First-principles data

With PBEsol, we obtain for BaMg4Si3 [P4/mmm] a mean atomic volume of 22.4 Å^3/atom. Experimentally, it has a volume of 22.90 Å³/atom (293 K, diffraction). With PBE, we obtain for Ti₃Sn [Fm3̄m, no. 225] a net magnetization of 0.42 μ_B/atom. With PBE, we obtain for full-Heusler FeCo₂Ge an E_f of -0.16 eV/atom. As measured, it has a formation enthalpy of -46.39 kJ/mol (powder, 298 K, high-temperature direct synthesis calorimetry). With PBEsol, we obtain for Ti₄WC₅ [R3̄m, no. 166] a mean atomic volume of 10.0 Å^3/atom.